Calculations on CsLuSeTe (Pmm2) with HSE06@PBE yield a theoretical bandgap energy of 2.3 eV.

Calculations on AuGaSe2 (P3m1) with SevenNet-l3i5 (machine-learned potential) (remark: without LO-TO splitting) yield a highest phonon wavenumber at q = 0 (without LO–TO splitting) of 215 1/cm.

In the lab, Ni (Fm-3m) shows a bulk modulus of 190.3 GPa (mean of published measurements). With DFT-PBEsol, we obtain for Ni (Fm-3m) a compression modulus of 227 GPa.

With DFT-PBEsol, we obtain for Ga<sub>2</sub>AlAs<sub>3</sub> (No. 44) ((001) plane strained biaxially by -1.6%) a total energy per atom referenced to zero strain of 4.184 meV per atom and a mean in-plane stress σ<sub>∥</sub> (positive = tensile) of -1.861 GPa.

Experiment gives Cu2Se (fluorite, Fm-3m) a band gap of 1.2 eV (300 K, direct, uncertain). Calculations on dicopper selenide (Cu<sub>2</sub>Se) (No. 224) with GW (G0W0 from PBE) yield a theoretical bandgap energy of 2.3 eV.

With LAK, we obtain for AgCuSn2 (P-3m1) a near-Fermi-level density of states (DOS, window half-width ≈ 0.2 eV) of 0.323 states/eV per atom and a mean Fermi velocity ⟨v<sub>F</sub>⟩ of 10.83 10⁵ m/s.

With rVV10, we obtain for GeSnN2 (R-3m) (remark: without LO-TO splitting) a highest phonon wavenumber at q = 0 (without LO–TO splitting) of 436 1/cm.

Measurements on unstrained YN (Fm-3m) find a smallest direct gap of 1.45 eV (powder, optical absorption edge). Calculations on rocksalt yttrium(III) nitride ([110] axis strained uniaxially by -1.6%) with DFT-PBE (remark: doubtful: the gap is so narrow that the bands may be crossed or inverted) yield a theoretical direct band gap of 0.526 eV.

With TPSS, we obtain for GaAl<sub>7</sub>N<sub>8</sub> (No. 25) an average volume per atom of 11 Å^3/atom.

With PW91, we obtain for WCrB8 (C2/m) (+2.4% biaxial strain in the (010) plane) a near-Fermi-level density of states (DOS, window half-width ≈ 0.2 eV) of 0.108 states/eV per atom.

Calculations on Co<sub>4</sub>Cu<sub>3</sub>Al<sub>7</sub> (No. 156) ([11-20] axis strained uniaxially by -0.8%) with EAM (force field) (remark: doubtful: it relaxed to a cell whose proportions differ from the given one's by over 8%) yield a total energy per atom referenced to zero strain of 0.239 meV per atom and a uniaxial stress σ (positive in tension) of -0.693 GPa.

With PBE+D3(BJ), we obtain for NbSeTe (No. 186) an average volume per atom of 23 Å^3/atom.